Computed values

CuPt-ordered Ga₀.₅Al₀.₅As, neutral As-site vacancy (next to 1 Al and 3 Ga), 28-atom simulation cell, with respect to the elemental phases; LDA (remark: doubtful: it includes the strain energy of another functional's geometry); E_form 3.90 eV
ordered Ga₀.₅Al₀.₅Sb₀.₂₅P₀.₇₅ [No. 156]; LDA (remark: doubtful: it includes the strain energy of another functional's geometry); ΔHf -0.33 eV/atom
MnRh2O4 [Fd-3m]; HSEsol (remark: not the ground state; doubtful: the step to a band edge, which was taken from another method's bands, may not hold here); computed Eg 2.83 eV
TiVGe2Si2 [C2], (100) surface, 4.2 Å film; revPBE; computed Eg 0.00 eV
CrSn2 [P6422]; SevenNet-0 (machine-learned potential) (remark: without LO-TO splitting); highest-frequency Γ mode without LO–TO splitting 138 cm-1
C₂CaHfNi₂ [No. 115], neutral Ni antisite on the C site, 24-atom simulation cell, with respect to the elemental phases; LDA; E_form 2.79 eV
Co₂Nb₂PbSn [No. 115]; rSCAN (remark: doubtful: it includes the strain energy of another functional's geometry); NbCoSn–NbCoPb mixing energy (F4̄3m endmembers as reference) 0.998 meV/atom
Hf2P2S [P-3m1], (11-20) surface, 7.5 Å film; GGA-PBEsol; surface formation energy 0.74 J/m²
M'-type O₄TaY, (010)-oriented surface, 5.5 Å thick; GGA-PBE; VBM depth below vacuum 7.63 eV
Co₂Si [No. 62], (100)-oriented surface, 4.8 Å thick; GGA-PBEsol; WF 4.69 eV
LiF [Fm-3m]; HSE06@PBE; computed Eg 11.41 eV [expt.: band gap 13.7 eV (single crystal, optical absorption)]
2H beta-GaSe, atomically thin sheet, 1 ML; PBE+D3(BJ); VBM depth below vacuum 5.82 eV [expt.: GaSe (P-6m2): ionisation energy 5.4 eV (ultraviolet photoemission in ultrahigh vacuum)]